First-principles data

hexagonal BeMoN2 [P63mc] by AFQMC on cohesion (against r²SCAN) => ΔE_coh (AFQMC − DFT) 0.19 eV/atom
monoclinic RhNb2O7 [C2/c] by r²SCAN+rVV10 => largest site-resolved magnetic moment 0.33 μB, magnetisation μ0M 0.00 T, magnitude of the spin polarization at the Fermi level 0.00 %, energy advantage of parallel spin alignment over the best alternative arrangement -5 meV per magnetic atom
ZrTiMn2Ge2 [Amm2] by r2SCAN => theoretical density 6.71 g/cc, formation energy ΔEcp relative to the most competing phases 13 meV atom⁻¹, E_coh 4.73 eV/atom, DOS at the Fermi level 0.38 per eV per atom
ScAs3S6 [P1] by r²SCAN+rVV10 => theoretical density 3.12 g/cc, formation energy ΔEcp relative to the most competing phases 40 meV atom⁻¹, E_coh 3.83 eV/atom, DOS at the Fermi level 0.08 per eV per atom
U2Re3Si [P63/mmc] by r2SCAN => largest site-resolved magnetic moment 1.33 μB, magnetisation μ0M 0.00 T, magnitude of the spin polarization at the Fermi level 0.00 %, energy advantage of parallel spin alignment over the best alternative arrangement -18.6 meV per magnetic atom
monoclinic Mn4Fe6O15 [C2/c], transition: Néel by HSE06 fit to orders => Néel temperature in the mean-field approximation from a fit to HSE06 energies of magnetic configurations 840 K, HSE06 Weiss constant from a fit to ordered spin states -729 K, HSE06 spin-wave bandwidth from exchange constants fitted to magnetic orderings 106 meV, spin-wave speed c from a spin model fitted to HSE06 energies of magnetic orderings 19.8 km/s
tetragonal Rh2BeAl [P4/mmm] by r2SCAN => K0 221 GPa
trigonal TiFeAs2 [P-3m1] by r2SCAN => E_f -0.6 eV/atom
monoclinic Ca2Gd2O5 [C2/m] by r2SCAN => E_f -3.4 eV/atom
CdSbAs [I212121] by HSE06+D3 => calculated band gap Eg 0.5 eV
monoclinic CoNi2Ge2 [P21/m] by r2SCAN => E_f -0.2 eV/atom
CuTe2F [P21/c] by HSE06 => calculated min. direct gap 0.50 eV, calculated band-gap energy (incl. SOC) 0.50 eV
monoclinic La5YGe4 [Cc] by r2SCAN => theoretical density 5.94 g/cc, formation energy ΔEcp relative to the most competing phases 52 meV atom⁻¹, E_coh 4.80 eV/atom, DOS at the Fermi level 0.46 per eV per atom
hexagonal CaLaNi6Cu4 [P6/mmm], double counting: fixed, kelvin: 600 by PBEsol+DMFT at 600 K with a fixed double counting, paramagnetic => paramagnetic DMFT band gap 0.0 eV, effective mass enhancement from dynamical mean-field theory 1.50, DMFT-calculated electronic heat capacity coefficient per f.u. 25.9 mJ/(mol K²), largest long-time local moment (z component, paramagnetic DMFT) 0.10 μB, max. local √⟨m_z²⟩ (DMFT) 0.98 μB
orthorhombic Zn2FeScO5 [Pmc21] by r²SCAN+U => V/N 12 Å3/atom
GaP (gallium phosphide) by r2SCAN => rigidity modulus 58 GPa, modulus of elasticity 142 GPa [measured: shear modulus = 55.3 GPa (isotropic average of measured elastic constants), Young's modulus = 140 GPa]